Simulation summary

Task: estimate the GW (G0W0 from PBEsol) result for WMoS3Se (space group P3m1) (-3% biaxial strain in the (0001) plane).
Answer: calculated band gap 1.27 eV

Task: estimate the PBE0@PBE result for SnK2GeCl6 (space group Pm, no. 6).
Answer: calculated band gap 4.67 eV

Task: estimate the SevenNet-0+D3(BJ) (machine-learned potential) result for demicheleite-(Cl) (BiSCl) (space group Pnma) (-1% biaxial strain in the (001) plane).
Answer: atomic volume 25.1 Å^3/atom
When unstrained BiSCl (Pnma) is measured, the volume is 25.79 Å³/atom (diffraction).

Q: What does DFT (PBEsol) give for zinc blende CdS (space group F-43m, no. 216) (remark: without LO-TO splitting)?
A: The highest optical phonon frequency at Γ is 234 cm-1.
Experiment gives CdS (F-43m) a highest zone-centre phonon of 246 cm⁻¹ (film, 4.1 nm, 100 K, in situ resonant Raman).

Q: What does r2SCAN meta-GGA give for the vanadium tin selenide VSnSe4 (space group P3m1, no. 156) (remark: doubtful: it includes the strain energy of another functional's geometry)?
A: The E_form is -0.55 eV per atom.

Task: estimate the DFT-LDA result for the lead tin titanium oxide Pb2SnTiO6 (space group Pmm2, no. 25).
Answer: hole eff. mass (directional harmonic avg.) 0.597 m₀

Q: What does MACE-MPA-0 (machine-learned potential) give for PbZnSe2 (space group R-3m) (at 1 GPa)?
A: The atomic volume is 23.7 Å^3/atom.

Q: What does HSE06 hybrid DFT give for MnTe (space group P63/mmc) (+3.6% biaxial strain in the (0001) plane)?
A: The magnetic moment per atom is 0.00 μB per atom.

Task: estimate the RPBE result for K2OsI5Br (space group I4mm).
Answer: E_form -0.81 eV per atom

Q: What does GFN1-xTB (tight binding) give for zinc-blende CuCl (space group F-43m) (started as zinc blende)?
A: The transverse elastic wave velocity in the polycrystal is 1.794 km s⁻¹ and the elastic Debye temperature θ_D is 219.5 K.
When it is measured, the transverse speed of sound is 1.456 km/s (zincblende, Hill average from single-crystal stiffnesses, ultrasonic pulse) and the Debye temperature is 180 K (from elastic constants, from measured elastic constants with the piezoelectric term).

Task: estimate the PET-OMAD-S (machine-learned potential) result for the aluminum gallium antimonide Al3GaSb4 (space group P-43m, no. 215) (+1% biaxial strain parallel to (001)).
Answer: strain-induced change in total energy 1.362 meV atom⁻¹ and ⟨σ_∥⟩ (tension positive) 0.745 GPa

Task: estimate the rigid-ion Morse (force field) result for the magnesium zinc oxide MgZn2O3 (space group Cm, no. 8).
Answer: atomic volume 11.8 Å^3/atom

Q: What does PET-OMAD-S (machine-learned potential) give for the hafnium titanium oxide HfTi3O8 (space group P2, no. 3) (+2.25% biaxial strain parallel to (001))?
A: The strain-induced change in total energy is 10.50 meV atom⁻¹ and the ⟨σ_∥⟩ (tension positive) is 6.776 GPa.

Task: estimate the MACE-MPA-0 (machine-learned potential) result for the iron cobalt boride FeCoB2 (space group Pmc2_1, no. 26).
Answer: E_form -0.37 eV per atom

Q: What does DFT (PBEsol) give for Pb2Au4P3Sb (space group Cm, no. 8) (uniaxial strain ∥ [100]: -2%)?
A: The atomic volume is 22.6 Å^3/atom.

Q: What does DFT (PBE) give for an atomically thin sheet of Sb4S3Te3 (remark: doubtful)?
A: The ionisation energy is 5.91 eV.

Task: estimate the DFT (PBEsol) result for Ti2FeS2Se2 (space group C2/m, no. 12) (under 10 GPa).
Answer: lattice parameter a 12.16 Å, lattice constant b 3.280 Å, lattice parameter c 5.646 Å, density 6.104 g/cm^3, mean nearest-neighbour (NN) spacing 2.292 Å and shortest Se–neighbor distance in the first coordination shell 2.315 Å

Q: What does AM05 give for Ni2AuAg intermetallic (space group P2/m, no. 10) (remark: doubtful: it includes the strain energy of another functional's geometry)?
A: The E_form is 0.20 eV per atom.

Task: estimate the DFT (PBE) result for Pb6SSe4Te (space group P-6m2, no. 187) (remark: without LO-TO splitting).
Answer: highest optical phonon frequency at Γ 183 cm-1

Q: What does SevenNet-0 (machine-learned potential) give for NiZnTi2O6 (space group R3)?
A: The bulk modulus K is 157 GPa.

Task: estimate the DFT (PBE) result for Fe5Mg2GeC2 (space group P4/mbm, no. 127).
Answer: atomic volume 10.7 Å^3/atom

Q: What does MACE-MPA-0 (machine-learned potential) give for Cr2CdSe4 spinel?
A: The atomic volume is 23.2 Å^3/atom.
Experimentally, it has a volume of 22.07 Å³/atom (diffraction).

Q: What does WC give for the gallium nitride GaN (remark: doubtful: it includes the strain energy of another functional's geometry)?
A: The E_form is -0.58 eV per atom.
In experiments on it, the formation enthalpy is -160 kJ/mol.

Q: What does MACE-MPA-0 (machine-learned potential) give for Sr2HfPbO6 (space group Fm-3m)?
A: The isotropic aggregate V_P is 5.753 km s⁻¹, the transverse elastic wave velocity in the polycrystal is 3.187 km s⁻¹ and the elastic Debye temperature θ_D is 429.9 K.